Formula	Space group	System	Functional	Remark	Result	measured
tetragonal ErFe4Al8	I4/mmm	-	r2SCAN meta-GGA	-	G 90 GPa; tensile modulus 217 GPa	-
Ag8In	I4/mmm	-	r2SCAN meta-GGA	-	bulk modulus B 99 GPa	-
orthorhombic CaTi2SnO6	Pmc21	-	HSE06 hybrid DFT	-	calculated direct band gap 2.70 eV; calculated band-gap energy (incl. SOC) 2.52 eV	-
orthorhombic CrCoSi	Pnma	-	r2SCAN meta-GGA	-	G 125 GPa; tensile modulus 301 GPa	-
orthorhombic Sr3Pd2As3	Cmcm	gap: HSE06	Meep, on r2SCAN	-	mask ΔBF between two pitches 6.9 nm; image contrast of the mask's dense lines 96.6 %	-
spiroffite-type Co2Te3O8	-	-	r2SCAN+U+rVV10	-	crystal density 5.59 g/cc; formation energy with respect to competing phases -23 meV per atom	-
rock-salt LaS	Fm-3m	-	r2SCAN meta-GGA	-	G 42 GPa; tensile modulus 107 GPa	-
Ag3BO3	R-3c	-	r2SCAN meta-GGA	-	crystal density 6.66 g/cc; formation energy with respect to competing phases -4 meV per atom; cohesive energy Ec 4.34 eV per atom	-
cubic ZrCu4Ag	F-43m	(110)-oriented surface	r2SCAN meta-GGA	-	workfunction 4.5 eV	-
cubic InNbO3	Fd-3m	-	HSE06 hybrid DFT	-	crystal density 5.77 g/cc; formation energy with respect to competing phases 87 meV per atom	-
rhombohedral Mg3Pd4Bi	R-3m	-	r2SCAN, with independent particles	-	thin-film extinction coefficient (k) at λ = 193 nm 1.45; film n at 193 nm 1.28	-
SrHg2In2	I4/mmm	-	r2SCAN meta-GGA	-	ρph(300 K) along the best-conducting direction (r2SCAN) 18.44 μΩ cm	-
rhombohedral Al4C3	R-3m	-	HSE06 hybrid DFT	without LO-TO splitting	highest-frequency Γ mode without LO–TO splitting 891 cm^-1	highest zone-centre phonon = 864.4 cm⁻¹ (powder, Raman)
monoclinic LaMoO4	C2/c	-	r2SCANh	-	maximum on-site magnetic moment 0.45 μ_B; μ_0M_s 0.00 T; magnetic energy difference ΔE = E_other − EFM (lowest-energy other order) -4 meV per magnetic atom	-
rhombohedral PtRhTe3	R-3m	-	r2SCAN+D4	-	bulk modulus B 60 GPa	-
monoclinic TiNb5C4	C2/m	-	anisotropic Eliashberg theory in r2SCAN	-	anisotropic Eliashberg Tc with the r2SCAN functional (incl. SOC correction, if any) 0.2 K	-
monoclinic BiO2	C2/c	-	a fit to the RPA's screening (on r2SCAN's bands)	-	range-separation parameter μ 1.34 Å⁻¹	-
dimorphite (As4S3)	Pnma	-	r2SCAN+rVV10	-	G 6 GPa; tensile modulus 16 GPa	-
Sr2IrO4	I41/acd	-	r2SCAN meta-GGA	-	crystal density 7.38 g/cc; formation energy with respect to competing phases 7 meV per atom; cohesive energy Ec 5.35 eV per atom; total density of states (TDOS) at EF 0.33 per eV per atom	-
Zn2GeSiP4	I-4	-	r2SCANh	-	enthalpy of formation -0.4 eV per atom	-
rhombohedral MoTe2	R3m	temperature: 900, bands: hse06, doping: 21	r2SCAN's bands fitted to HSE06's (with spin-orbit coupling)	-	band gap (+) or band overlap (−) of the band structure used, in HSE06 with SOC 0.87 eV	-
sinoite (Si2ON2)	-	-	r2SCAN meta-GGA	-	bulk modulus B 136 GPa	-
monoclinic ZnRuO4	P2/c	-	Boltzmann equation in r2SCAN	-	coherence fraction κC/(κP + κC) at 300 K from r2SCAN BTE calculations 7.02 %; average phonon broadening relative to mode frequency at 300 K from the BTE with the r2SCAN functional 2.53 %	-
cubic Nb4Fe2N	Fd-3m	-	Meep, on r2SCAN	-	image contrast of the mask's dense lines 92.5 %; mask ΔBF between two pitches 10.2 nm	-